Within MACE-MPA-0 (machine-learned potential), B2AsP (P-4m2) (4 + 4 superlattice) is found to have an atomic volume of 12.7 Å³ per atom.
Within DFT-PBEsol, FeNb2 (#139) is found to have an electronic density of states near the Fermi level (within about 0.4 eV) of 0.940 states/eV per atom, a spin polarisation in the vicinity of the Fermi level of 27.57 %, a highest spin moment of any atom of 1.084 μ_B, a spin-orbit-induced magnetic anisotropy energy (positive for an easy axis) of 0.004 meV atom⁻¹, a magnetocrystalline anisotropy energy density (positive for an easy axis) of 0.040 MJ/m³ and an orbital magnetic moment of the most magnetic element of 0.025 μ_B.
InAlPd6 (#166) ((2+2) SL) was studied in DFT-PBEsol, where its bulk elastic modulus equals 182 GPa.
Within DFT (LDA), PtNiFeV (#123) ((1+1) SL) (remark: doubtful) is found to have a calculated E_g of 0.00 eV.
Ga2BeTe4 (#82) was studied in DFT-r2SCAN, where its formation enthalpy equals -0.43 eV/atom.
B8 AlAs was studied in PET-MAD-S 1.6 (machine-learned potential), where its elastic constant C44 equals 15.61 GPa, its Poisson's ratio ν_H in the Hill approximation equals 0.356, its polycrystalline longitudinal sound velocity equals 5.251 km/s, its S-wave velocity of the polycrystalline material equals 2.485 km/s and its Debye characteristic temperature from elastic data equals 316.4 K. Measurements on AlAs (F-43m) find a longitudinal speed of sound of 5.7 km/s (approximate, derived from GaAs/AlAs superlattice line frequencies with elastic model, along growth axis, Raman folded acoustic phonons). Measurements on AlAs (sphalerite, F-43m) find a Debye temperature of 417 K. Measurements on AlAs (zincblende, F-43m) find a Poisson's ratio of 0.3.
Within PET-OMAD-S (machine-learned potential), TiHfGe (#129) is found to have a formation enthalpy of -0.76 eV/atom.
Within TM, HfSc3 (#11) (remark: doubtful: the average over energy may be far from the value at the Fermi level itself, and can even change the other way) is found to have an electronic density of states near the Fermi level (within about 0.4 eV) of 1.481 states/eV per atom.
A two-dimensional structure of HfSSe was studied in r2SCAN+D3(BJ), where its calculated E_g equals 1.19 eV.
SrCaCo4Ga4 (P2/c) (2 + 2 superlattice) was studied in r2SCAN+rVV10, where its atomic volume equals 17.3 Å³ per atom.
Au4In4SnBi (P3m1) (1 + 1 superlattice) was studied in SevenNet-l3i5 (machine-learned potential), where its elastic constant C11 equals 53.81 GPa, its elastic constant C12 equals 64.36 GPa, its elastic constant C13 equals 43.02 GPa, its elastic constant C33 equals 55.51 GPa and its elastic constant C44 equals 6.65 GPa.
HfCo2SiGe (#107) ((1+1) SL) was studied in DFT-r2SCAN, where its D_calc equals 9.713 g/cm^3, its average nearest-neighbor distance ⟨d_NN⟩ equals 2.356 Å, its a-axis length equals 3.732 Å, its length of lattice vector c equals 9.750 Å, its mean Si–neighbor distance (5 nearest neighbors) equals 2.234 Å and its mean Ge–neighbor distance (5 nearest neighbors) equals 2.312 Å.
NiCoSi2 (#4) was studied in DFT-r2SCAN, where its atomic volume equals 10.8 Å³ per atom.
Within DFT-r2SCAN, Ru2P2SeS (#2) ((4+4) SL) is found to have a CBM effective mass of 1.25 m_e.
Within MS-B86bl, a two-dimensional structure of BSe is found to have an E_vac − E_CBM of 2.69 eV.
scheelite-type MoCaO4 was studied in DFT-PBEsol, where its atomic volume equals 12.8 Å³ per atom. Experiment gives it a volume of 12.98 Å³/atom (diffraction).
Within WC, Ir6FeCr (#123) ((1+1) SL) is found to have an electronic density of states near the Fermi level (within about 0.4 eV) of 0.952 states/eV per atom, a spin polarisation in the vicinity of the Fermi level of 6.94 % and a highest spin moment of any atom of 2.581 μ_B.
AgPtIr2W4 (#25) was studied in SevenNet-0 (machine-learned potential), where its atomic volume equals 15.6 Å³ per atom.
Within rVV10, NbTaS4 (#160) ((2+2) SL) is found to have an atomic volume of 19.8 Å³ per atom.
Within DFT (LDA), PdVTa (#99) ((1+1) SL) (remark: doubtful) is found to have a real refractive index (589 nm) of 3.404.
Zn6CuGaTi4 (#13) ((2+2) SL) was studied in DFT-PBEsol, where its magnetization M equals 0.33 μB per atom.
CoRhMo2 (#123) was studied in DFT-r2SCAN, where its formation enthalpy equals 0.01 eV/atom.
Within DFT-r2SCAN, BaSrAu2P2 (Pmm2) (2 + 2 superlattice) is found to have an atomic volume of 24.6 Å³ per atom.
Ni2Cu (P-3m1) was studied in DFT-PBEsol, where its magnetization M equals 0.29 μB per atom.
Within HISS, Cu3Co (#139) is found to have a calculated E_g of 0.00 eV.
WMnO4 (#13) was studied in DFT-HSE06 (remark: not the ground state), where its atomic volume equals 11.6 Å³ per atom. Experimentally, it has a volume of 11.53 Å³/atom (diffraction).
Within PET-OMat-S (machine-learned potential), MnRb2Br2Cl2 (#139) ((1+1) SL) (remark: not the ground state) is found to have a formation enthalpy of -1.65 eV/atom.
Within SevenNet-l3i5 (machine-learned potential), BaSrIn2Sn2H2 (Pc) (2 + 2 superlattice) is found to have a formation enthalpy of -0.44 eV/atom.
MgCuAgSnTe4 (P2) (2 + 2 superlattice) was studied in DFT-HSE06, where its calculated E_g equals 0.00 eV.
Mn2B (#140) was studied in DFT-PBEsol, where its a-axis length equals 5.011 Å, its length of lattice vector c equals 4.063 Å, its D_calc equals 7.858 g/cm^3, its average nearest-neighbor distance ⟨d_NN⟩ equals 2.105 Å and its mean Mn–neighbor distance (15 nearest neighbors) equals 2.442 Å. In experiments on it, a = 5.148, c = 4.208 Å (CuAl2 type, X-ray diffraction) and the density is 7.2 g/cm³ (tetragonal, 298 K).
NiCuNb (#74) ((1+1) SL) was studied in DFT-HSE06, where its calculated E_g equals 0.00 eV.
Within PBEsol+SOC, IrFe3Hf4 (#123) is found to have a calculated E_g of 0.00 eV.